Calculated properties

| Compound | Symmetry | System | Method | Remark | Result | measured |
|---|---|---|---|---|---|---|
| ScAlN2 | R-3m | - | GGA-PBE | - | lattice parameter a 3.057 Å; lattice parameter c 14.82 Å; density 4.149 g/cm3; avg. NN distance r_NN 2.128 Å; minimum atomic pair distance r_min 2.100 Å | - |
| HfZr2WO8 | P-4m2, no. 115 | - | PET-OMat-S (machine-learned potential) | - | bulk elastic modulus 186 GPa | - |
| rutile HfO2 | P42/mnm | (110) surface, 13.8 Å film | revPBE | - | computed energy gap 3.8 eV | HfO2 (phase not stated): band gap 5.6 eV (approximate, gate dielectric) |
| ordered W0.5Mo0.5S2 | C2/m, no. 12 | 2D slab, N = 2 layers | GGA-PBE | - | EA 4.0 eV | - |
| SnPb3SeS3 | Pm-3m, no. 221 | - | GGA-PBE | doubtful: the cell and its end members may not have kept one structure | mixing energy relative to Pb4SeS3 and Sn4SeS3 in the Pm-3m structure 9.717 meV/atom | - |
| GaAlO3 | R3c, no. 161 | (11-20) facet, t_film = 9.8 Å | GGA-PBEsol | - | computed energy gap 2.3 eV | GaAlO3 (alloy, R-3c): band gap 6.45 eV (film, XPS energy-loss onset) |
| PtAu | P4/mmm, no. 123 | (101) facet, t_film = 9.1 Å | PW91 | doubtful: it includes the strain energy of another functional's geometry | specific surface energy 1.2 J/m^2 | - |
| GaB3As3Sb | Pmm2, no. 25 | boron-site germanium (site 2 of 3), sublattice concentration 1/12 | PET-MAD-S 1.6 (machine-learned potential) | - | substitution energy 0.5 eV | - |
| TiVO4 | Cmmm, no. 65 | - | PET-OMat-S (machine-learned potential) | - | atomic volume 11 Å3/atom | - |
| TiCrSi2 | Imm2, no. 44 | - | GGA-PBEsol | without LO-TO splitting | maximum zone-center phonon frequency (no LO-TO splitting) 473 cm-1 | - |
| BN | P3m1 | Be substituting for B (site 1 of 2), under +1% of biaxial strain in the (0001) plane, 25% Be | LDA | doubtful | total spin magnetic moment of the cell 0.406 μB; largest atomic spin magnetic moment 0.136 μB | - |
| In2AlPAs2 | P3m1, no. 156 | indium-site lead (next to 1 As and 3 P), sublattice concentration 1/8 | GGA-PBE | - | substitution energy 1.3 eV | - |
| beta-NaS | - | sulfur-site antimony, biaxial ε_∥ = +1% on (0001), doping level 1/16 | r²SCAN | doubtful: it includes the strain energy of another functional's geometry | substitution energy 2.1 eV | - |
| GaBN2 | P3m1, no. 156 | gallium-site tin (site 1 of 3), sublattice concentration 1/12 | MACE-MPA-0 (machine-learned potential) | - | substitution energy 3.3 eV | - |
| TaW2N3 | R32, no. 155 | - | MACE-MPA-0 (machine-learned potential) | - | Hill shear modulus 165.3 GPa; Young's modulus E in the Hill approximation 441.2 GPa; highest zone-center phonon frequency of the computed cell 508.8 cm-1; mixing energy relative to WN and TaN in the P-6m2 structure 11.22 meV/atom | - |
| monoclinic NaOH | P21/m, no. 11 | oxygen-site fluorine, 12.5% F doping, +0.75% biaxial strain in the (010) plane | GGA-PBEsol | - | total spin magnetic moment of the cell 1 μB; largest atomic spin magnetic moment 0.235 μB | - |
| ordered GaSe0.5S0.5 | R3m, no. 160 | 2D slab, layer count 1 | LDA | doubtful | EA 4.1 eV | - |
| ordered TiSi0.5Ge0.5 | Pmmm, no. 47 | silicon-site gallium, sublattice concentration 1/8 | AM05 | doubtful: it includes the strain energy of another functional's geometry | substitution energy 0.3 eV | - |
| FeB-type TiSi | - | (001) facet, t_film = 19.9 Å | LDA (VWN) | doubtful: it includes the strain energy of another functional's geometry | specific surface energy 2.9 J/m^2 | - |
| Bi2Sb2S3Te2Se | Cm, no. 8 | 2D slab, layer count 1 | SevenNet-l3i5+D3(BJ) (machine-learned potential) | - | cleavage energy E_cl 0.4 J/m^2 | - |
| CuAlCr4S8 | I-4m2, no. 119 | chromium-site cobalt, sublattice concentration 1/8 | r²SCAN | doubtful: it includes the strain energy of another functional's geometry | substitution energy 1.7 eV | - |
| ZrSiC2 | P63mc | - | HSE06@PBE | - | computed minimum direct band gap 1.659 eV | - |
| wurtzite CdS | P63mc | (11-20) surface, 8.4 Å film | GGA-PBE | - | EA 4.3 eV | CdS (P63mc): electron affinity 4.5 eV (n-type) |
| trigonal GeSb4Te7 | - | neutral missing antimony atom (site 2 of 2), 36-atom host supercell | r2SCAN+rVV10 | - | computed width of the largest electronic gap close to E_F 0.434 eV; computed HOMO-LUMO energy gap ΔE_HL 0.000 eV | GeSb4Te7 (amorphous): optical gap 0.5 eV (film, optical transmission) |